r2SCAN gives ScSbSe (space group P4/nmm) a volume of 24 Å³/atom. PBEsol predicts that MoN (space group P63/mmc) (ε_biax = +1.2% in the (11-20) plane) (remark: without LO-TO splitting) has a maximum zone-center phonon frequency (no LO-TO splitting) of 587 cm⁻¹. vdW-DF3-opt1 predicts that ordered Hf0.5Zr0.5Ni (space group Amm2) has a density of states N(E) averaged over approximately EF ± 0.2 eV of 0.641 states/eV per atom and a Fermi velocity averaged over the Fermi surface of 3.265 10⁵ m/s. r2SCAN predicts that RbKPdBr3Cl (space group Pm) has an E_form of -1.5 eV/atom. PET-OMat-S (machine-learned potential) predicts that rock-salt BaO (space group Fm-3m) (ε_biax = -0.5% in the (001) plane) has a volume of 22 Å³/atom. PBEsol gives Mg2TiSnO6 (space group R3) a volume of 11 Å³/atom. PBEsol predicts that Y3Pd2Cu (space group P4/mmm) has an in-plane ρ0 × λ (⊥ c) of 10.75 10⁻¹⁶ Ω m², a c-axis resistivity–mean free path product of 18.03 10⁻¹⁶ Ω m², a ν_VRH of 0.335, a vL (polycrystal) of 4.330 km s⁻¹, a transverse elastic wave velocity in the polycrystal of 2.158 km s⁻¹ and a Debye temperature ΘD from the average sound velocity of 263.2 K. r2SCAN predicts that SrPbP (space group P4/nmm) has a lowest ω_opt(Γ) (< 0 if imaginary) of 40.58 cm⁻¹. PBEsol gives Er3Sb2Te (space group P-3m1) (on the lattice of Y3Sb2Te) a net magnetization of 1.3 μB per atom. r²SCAN+rVV10 gives CdTlAs3O6 (space group R3) a volume of 19 Å³/atom. PBEsol gives NiAg2In (space group I4/mmm) (remark: doubtful) a Fermi velocity averaged over the Fermi surface of 8.245 10⁵ m/s. MN12-SX predicts that GaBP2 (space group P-4m2) has a calculated bandgap energy of 1.1 eV. rev-vdW-DF2 gives rock-salt ZrC a volume of 13 Å³/atom. In experiments on it, the volume is 12.98 Å³/atom (298 K, diffraction). HSE06 gives SrCaTi2SnO8 (space group Cm) an E_form of -2.9 eV/atom. r2SCAN predicts that ordered SnSe0.25Te0.75 (space group R-3m) has a volume of 31 Å³/atom. SevenNet-0 (machine-learned potential) gives MgLu2GeO6 (space group R3) (-1.2% biaxial strain in the (0001) plane) an E(ε) − E(0) of 3.625 meV/atom and a mean biaxial stress (tension positive) of -4.250 GPa.